Calculated properties

PBEsol run on Ag2TaNbO6 in R-3 finished: bulk modulus = 195 GPa
PBE run on BaGa2Al2 in Imm2 finished: density of states within about 0.2 eV of the Fermi level = 0.245 states/eV per atom
LAK run on Rb3TaO8 in I-42m, on the lattice of K3TaO8 finished: calculated band gap = 4.21 eV
PBEsol run on HfVO4 in R-3m, on the lattice of HfZrO4 finished: mean distance to the nearest neighbour = 2.149 Å, mean distance from the V site to its 8 nearest neighbours = 2.148 Å
LDA run on LiBiO2 in R-3m finished: calculated smallest direct gap = 1.377 eV
PBEsol run on Sc2Au2O3Se3 in C2, -0.5% uniaxial strain along [100] finished: volume = 17.6 Å³ per atom
PBEsol run on HfVTiN3 in P3m1 finished: energy of formation = -1.67 eV per atom
PBEsol run on AuZn3 in R-3m (remark: doubtful) finished: mean Fermi velocity = 10.81 10⁵ m/s
WC run on CePd2P2 in I4/mmm finished: net moment = 0.10 μB per atom [measured: saturation moment per atom = 0.328 μB (ThCr2Si2-type tetragonal, single crystal, 2 K, SQUID magnetization)]
PBEsol run on chromium(III) fluoride in R-3c finished: net moment = 0.00 μB per atom
LDA run on Ru2Ni in P4/nmm finished: volume = 12.2 Å³ per atom
r2SCAN+D3(BJ) run on GaP in R-3m, at 4 GPa finished: volume = 19.5 Å³ per atom [measured: GaP (F-43m) at ambient pressure: volume = 20.24 Å³/atom (diffraction)]
rev-vdW-DF2 run on boron nitride in P-6m2, +3% biaxial strain in the (0001) plane finished: calculated band gap = 4.12 eV [measured: unstrained BN (P-6m2): optical gap = 6.04 eV (deep-UV cryogenic micro-photoluminescence of the exciton)]
PBEsol run on TaWCo6 in P-6m2, +2.4% uniaxial strain along [11-20], other dimensions held finished: mean distance to the nearest neighbour = 2.476 Å, shortest distance from Co to its first shell of neighbours = 2.425 Å, longest distance from Co to its first shell of neighbours = 2.756 Å
mBJ run on HfWO5 in Pm, +1.2% shear strain between [010] and [001] (remark: doubtful) finished: hole mass (harmonic mean over directions) = 3.394 m_e
PET-MAD-S 1.6 (machine-learned potential) run on HfZr5N6 in C2/m finished: volume = 12.1 Å³ per atom
PBEsol run on iron platinum in R-3m, no spin finished: lattice constant a = 2.646 Å, lattice constant c = 12.55 Å, density = 16.43 g/cm³, mean distance to the nearest neighbour = 2.590 Å [measured: FePt (tetraferroplatinum, tetragonal, P4/mmm): density = 15.16 g/cm³]
HSE06@PBE run on Na2SbNbO6 in R-3 finished: calculated band gap = 4.59 eV
vdW-DF-cx run on Nb4ZrSe9Te in P3m1 finished: density of states within about 0.4 eV of the Fermi level = 0.512 states/eV per atom
LDA (VWN) run on Hf8C3N3 in C2/m, +2% biaxial strain in the (001) plane finished: density of states within about 0.4 eV of the Fermi level = 0.436 states/eV per atom
PET-OMat-S (machine-learned potential) run on MnFePt6 in P4/mmm, +0.5% uniaxial strain along [110] finished: energy relative to the unstrained cell = 0.237 meV/atom, uniaxial stress, positive in tension = 1.003 GPa
MS2 run on BiTaSe4, sheet finished: density of states within about 0.2 eV of the Fermi level = 0.285 states/eV per atom
PBEsol run on aluminum tantalate in C2/c, at 3 GPa finished: density = 8.101 g/cm³, mean distance to the nearest neighbour = 1.847 Å, shortest distance from Al to another atom = 1.810 Å [measured: AlTaO4 (alumotantite, Pbcn) at ambient pressure: density = 7.47 g/cm³]
LDA+SOC run on GaBNAs in P3m1 finished: density of states within about 0.2 eV of the Fermi level = 0.214 states/eV per atom
r2SCAN run on Mo2PtCo in P3m1 finished: density = 12.72 g/cm³, mean distance to the nearest neighbour = 2.658 Å, lattice constant a = 2.744 Å, lattice constant c = 8.927 Å, mean distance from the Pt site to its 12 nearest neighbours = 2.731 Å
PBEsol run on MnFe2Ni9 in Cmmm, -0.5% biaxial strain in the (001) plane finished: calculated band gap = 0.00 eV
rigid-ion Morse (force field) run on Sr2ZrGeO6 in Fm-3m finished: volume = 12.6 Å³ per atom
rev-vdW-DF2 run on MoWS4 in P-6m2, -0.8% biaxial strain in the (0001) plane finished: volume = 17.7 Å³ per atom
r2SCAN run on dinickel boride in I4/mcm, on the lattice of Fe2B finished: density of states within about 0.2 eV of the Fermi level = 0.588 states/eV per atom
PBEsol run on gamma-titanium aluminide in P4/mmm finished: volume = 15.8 Å³ per atom
PBE run on TmFe2Co4Sn6 in Immm finished: volume = 16.9 Å³ per atom
LDA run on HZO in P2_1/m, +0.5% uniaxial strain along [100] (remark: doubtful) finished: hole mass (harmonic mean over directions) = 1.191 m_e